{"formula": "zinc-blende carborundum", "case": "biaxially strained by -2% in the (111) plane", "xc": "HSE", "calculated smallest direct gap [eV]": 5.704, "expt.": "unstrained SiC (cubic, F-43m): smallest direct gap = 6.0 eV (300 K)"}
{"formula": "orthorhombic Pb2SnTiO6", "sg": "Pmm2", "case": "+2.25% [100]/[010] shear strain", "xc": "HSEsol", "calculated smallest direct gap [eV]": 3.005}
{"formula": "wurtzite CdTe", "sg": "P63mc", "xc": "GGA-PBE", "calculated smallest direct gap [eV]": 0.558, "expt.": "CdTe (P63mc): band gap = 1.47 eV (film, UV-Vis absorption)"}
{"formula": "tetragonal hafnium zirconate (HfZrO4)", "sg": "I4_1md", "xc": "GLLB-SC", "calculated smallest direct gap [eV]": 6.889}
{"formula": "monoclinic MgZnSe2", "sg": "Cm", "case": "-2.4% uniaxial deformation along [001]", "xc": "HSE06@PBE", "calculated smallest direct gap [eV]": 2.766}
{"formula": "NaHF2", "sg": "R-3m", "case": "-3.6% uniaxial strain along [0001]", "xc": "HSE06@PBE", "calculated smallest direct gap [eV]": 8.979}
{"formula": "tetragonal zinc tin diarsenide (ZnSnAs2)", "sg": "P-4m2", "xc": "HSE", "calculated smallest direct gap [eV]": 0.188, "expt.": "ZnSnAs2 (I-42d): band gap = 0.7 eV (polycrystal, thermal gap from Arrhenius slope of high-temperature conductivity)"}
{"formula": "CaTiO2Se", "sg": "Pmm2", "xc": "r²SCAN", "calculated smallest direct gap [eV]": 1.996}